First-principles data

[DFT (r2SCAN)] V4Ti4Sr7NaN16 [Cm]: max. atomic moment = 0.60 μB, μ_0M_s = 0.00 T, magnitude of the spin polarisation of the Fermi-level density of states = 0.00 %
[DFT (r2SCAN)] BaGdO [I4/mmm]: max. atomic moment = 6.91 μB, μ_0M_s = 0.04 T, magnitude of the spin polarisation of the Fermi-level density of states = 48 %
[r2SCAN+rVV10] PtMn5As2 [Amm2] (remark: the magnetic order is undecided): max. atomic moment = 4.04 μB, μ_0M_s = 0.34 T, magnitude of the spin polarisation of the Fermi-level density of states = 48 %, ferromagnetic stabilization energy relative to the lowest competing magnetic order = -183 meV per magnetic atom
[r2SCAN+U] CuCd4O5 [C2/m]: max. atomic moment = 0.60 μB, μ_0M_s = 0.00 T, ferromagnetic stabilization energy relative to the lowest competing magnetic order = -127.8 meV per magnetic atom
[DFT (r2SCAN)] Ru3O8 [P2_1/c]: max. atomic moment = 0.91 μB, μ_0M_s = 0.00 T, magnitude of the spin polarisation of the Fermi-level density of states = 0.00 %, ferromagnetic stabilization energy relative to the lowest competing magnetic order = -75 meV per magnetic atom
[DFT (r2SCAN)] Mn2Pd2AlGe [P4/mmm]: max. atomic moment = 3.87 μB, μ_0M_s = 0.00 T, magnitude of the spin polarisation of the Fermi-level density of states = 0.00 %, ferromagnetic stabilization energy relative to the lowest competing magnetic order = -101 meV per magnetic atom
[DFT (r2SCAN)] InCo3 [P4/nmm] (remark: the magnetic order is undecided): max. atomic moment = 1.95 μB, magnitude of the spin polarisation of the Fermi-level density of states = 50 %, ferromagnetic stabilization energy relative to the lowest competing magnetic order = 0.0 meV per magnetic atom
[DFT (r2SCAN)] NiCo [Pmma]: max. atomic moment = 2.04 μB, μ_0M_s = 1.45 T, magnitude of the spin polarisation of the Fermi-level density of states = 52 %, ferromagnetic stabilization energy relative to the lowest competing magnetic order = 102 meV per magnetic atom; vs experiment: NiCo (alloy, Fm-3m): ordered moment 1.8 μB (for Co, neutron diffuse scattering), saturation moment per atom 1.235 μB (magnetic induction)
[DFT (r2SCAN)] BaFeSn [Pmma]: max. atomic moment = 3.05 μB, magnitude of the spin polarisation of the Fermi-level density of states = 19 %
[r2SCAN+U+rVV10] W2TiO7 [Pbam]: max. atomic moment = 0.39 μB, μ_0M_s = 0.00 T, magnitude of the spin polarisation of the Fermi-level density of states = 0.00 %, ferromagnetic stabilization energy relative to the lowest competing magnetic order = -8 meV per magnetic atom
[r2SCAN+U+rVV10] VLaF7 [P2_12_12_1] (remark: the magnetic order is undecided): max. atomic moment = 0.77 μB, μ_0M_s = 0.09 T, ferromagnetic stabilization energy relative to the lowest competing magnetic order = 0.0 meV per magnetic atom
[DFT (r2SCAN)] TiKO2 [R-3m] (remark: the magnetic order is undecided): max. atomic moment = 0.67 μB, μ_0M_s = 0.00 T, magnitude of the spin polarisation of the Fermi-level density of states = 0.00 %, ferromagnetic stabilization energy relative to the lowest competing magnetic order = -4 meV per magnetic atom